DFT results

RbHgRhCl6 [P312] by r2SCAN+rVV10 shifted to the HSE06 gap => no(589 nm) 1.95, n (E ∥ c, λ = 589 nm) 1.86
K2Cu(SeO4)2 [P-1] by r2SCAN shifted to the HSE06 gap => n(589 nm) at 27° from c 1.54, refractive index for 589 nm light polarised at an angle of 25° to the b-axis 1.62, n (λ = 589 nm, E at 36° to a) 1.63
ordered Sn0.5Si0.5PO4 [C2/m] by r2SCAN shifted to the HSE06 gap => refractive index na at 589 nm 1.82, refractive index n along [010] at λ = 589 nm 1.83, n (E ∥ c, λ = 589 nm) 1.86
Gd4VO4Se4 [C2/m] by r2SCAN shifted to the HSE06 gap => index of refraction at 589 nm almost perpendicular to the ab-plane 2.55, n (λ = 589 nm, E at 6° to a) 2.80, refractive index n along [010] at λ = 589 nm 3.10
Ca2TaWO6 [P21/c] by r2SCAN+U shifted to the HSE06 gap => RI (λ = 589 nm, ⊥ ab plane) 2.64, refractive index na at 589 nm 2.78, refractive index n along [010] at λ = 589 nm 2.82
Pb2Cu(BO3)2 [P21/c] by r2SCAN shifted to the HSE06 gap => n(589 nm) at 7° from c 2.01, refractive index n along [010] at λ = 589 nm 2.11, refractive index (589 nm, nearly ⊥ bc plane) 2.12
NaLiNbBr6 [P-31c] by r2SCAN+rVV10 shifted to the HSE06 gap => no(589 nm) 1.97, n (E ∥ c, λ = 589 nm) 2.02
Ba2BiInTe5 [Cmc21] by r2SCAN+rVV10 shifted to the HSE06 gap => refractive index na at 589 nm 4.17, refractive index n along [010] at λ = 589 nm 3.48, n (E ∥ c, λ = 589 nm) 3.74
NiSnF4 [P-1] by r2SCAN+U shifted to the HSE06 gap => n(589 nm) at 39° from c 1.78, n (λ = 589 nm, E at 20° to a) 1.81, refractive index for 589 nm light polarised at an angle of 9° to the b-axis 1.89
Sr2NBr [R-3m] by r2SCAN shifted to the HSE06 gap => no(589 nm) 2.20, n (E ∥ c, λ = 589 nm) 2.23
RbPaTe3 [P63/mmc] by r2SCAN shifted to the HSE06 gap+SOC => no(589 nm) 2.66, n (E ∥ c, λ = 589 nm) 2.76
C17H18N2S2 [P-1] by r2SCAN+rVV10 shifted to the HSE06 gap => n (λ = 589 nm, E at 32° to a) 1.69, refractive index for 589 nm light polarised at an angle of 38° to the b-axis 1.91, n(589 nm) at 28° from c 2.04
K2ThBr6 [P21/c] by r2SCAN+rVV10 shifted to the HSE06 gap => n (λ = 589 nm, E at 4° to a) 1.79, refractive index n along [010] at λ = 589 nm 1.80, index of refraction at 589 nm almost perpendicular to the ab-plane 1.81
K4Ac3PuS8 [R-3m] by r2SCAN+rVV10 shifted to the HSE06 gap => no(589 nm) 2.10, n (E ∥ c, λ = 589 nm) 1.98
RbNaAgF6 [C2] by r2SCAN shifted to the HSE06 gap => n(589 nm) at 33° from c 1.66, refractive index n along [010] at λ = 589 nm 1.69, n (λ = 589 nm, E at 32° to a) 1.77
Ag2MnSnS4 [I-42m] by r2SCAN shifted to the HSE06 gap => no(589 nm) 2.65, n (E ∥ c, λ = 589 nm) 2.77
MnTiO3 [R-3c] by r2SCAN+U shifted to the HSE06 gap => no(589 nm) 2.47, n (E ∥ c, λ = 589 nm) 2.44 [experiment: MnTiO3 (pyrophanite, R-3): refractive index 2.481 (single crystal, at 589 nm, in the basal plane, natural mineral), refractive index 2.21 (single crystal, at 589 nm, along c, natural mineral)]
KTe2O6 [C2/m] by r2SCAN shifted to the HSE06 gap => refractive index along a* (λ = 589 nm) 1.95, refractive index n along [010] at λ = 589 nm 2.04, n (E ∥ c, λ = 589 nm) 2.08
ordered Mg0.5Hg0.5Se [P1] by r2SCAN+rVV10 shifted to the HSE06 gap => n (λ = 589 nm, E at 21° to a) 2.72, n(589 nm) at 44° from c 3.04, refractive index for 589 nm light polarised at an angle of 31° to the b-axis 3.22
Nd2(HPO3)3·H2O [P21/c] by r2SCAN shifted to the HSE06 gap => refractive index n along [010] at λ = 589 nm 1.67, n(589 nm) at 4° from c 1.68, refractive index (589 nm, nearly ⊥ bc plane) 1.71
LiNp2MoO8 [Cmmm] by r2SCAN shifted to the HSE06 gap => refractive index na at 589 nm 3.31, refractive index n along [010] at λ = 589 nm 2.63, n (E ∥ c, λ = 589 nm) 2.15
LiV3O8 [P21/m] by r2SCAN shifted to the HSE06 gap => refractive index na at 589 nm 2.24, refractive index n along [010] at λ = 589 nm 2.46, RI (λ = 589 nm, ⊥ ab plane) 2.58
YAgSnTe3 [Cmcm] by r2SCAN+rVV10 shifted to the HSE06 gap => refractive index na at 589 nm 5.74, refractive index n along [010] at λ = 589 nm 5.00, n (E ∥ c, λ = 589 nm) 4.94
AgZn2F6 [P42/mnm] by r2SCAN shifted to the HSE06 gap => no(589 nm) 1.87, n (E ∥ c, λ = 589 nm) 1.70
PbAuF4 [P-1] by r2SCAN+rVV10 shifted to the HSE06 gap => n (λ = 589 nm, E at 44° to a) 1.83, refractive index for 589 nm light polarised at an angle of 20° to the b-axis 2.05, n(589 nm) at 36° from c 2.74
BaPb3Br4F4 [P4mm] by r2SCAN shifted to the HSE06 gap => no(589 nm) 2.19, n (E ∥ c, λ = 589 nm) 2.07
RbLiCaBr4 [P21/m] by r2SCAN+rVV10 shifted to the HSE06 gap => refractive index n along [010] at λ = 589 nm 1.76, n (λ = 589 nm, E at 30° to a) 1.77, n(589 nm) at 10° from c 1.78
Pb6SeS5 [C2/m] by r2SCAN+rVV10 shifted to the HSE06 gap => n(589 nm) at 24° from c 4.63, refractive index n along [010] at λ = 589 nm 4.63, n (λ = 589 nm, E at 43° to a) 4.64
BiRuTe [P21/c] by r2SCAN shifted to the HSE06 gap+SOC => n(589 nm) at 50° from c 4.42, refractive index n along [010] at λ = 589 nm 5.03, n (λ = 589 nm, E at 26° to a) 5.72
PbTe [P63/mmc] by r2SCAN+rVV10 shifted to the HSE06 gap => no(589 nm) 5.95, n (E ∥ c, λ = 589 nm) 6.44 [experiment: PbTe (Fm-3m): refractive index 5.5 (infrared, over 3.5-40 um), refractive index 5.5 (at 10600 nm, 298 K)]
rhombohedral BiFeO3 [R3c] by r2SCAN+U shifted to the HSE06 gap => no(589 nm) 2.64, n (E ∥ c, λ = 589 nm) 2.53 [experiment: BiFeO3 (R3c): refractive index 2.91 (at 1550 nm, 298 K, polycrystalline film, graded-index model, spectroscopic ellipsometry); BiFeO3 (rhombohedral 3m perovskite, R3c): refractive index 2.836 (film, 47 nm, at 800 nm, in the basal plane, spectroscopic ellipsometry)]
UHCl6 [P-1] by r2SCAN+rVV10 shifted to the HSE06 gap => n(589 nm) at 27° from c 1.75, n (λ = 589 nm, E at 26° to a) 1.88, refractive index for 589 nm light polarised at an angle of 52° to the b-axis 1.97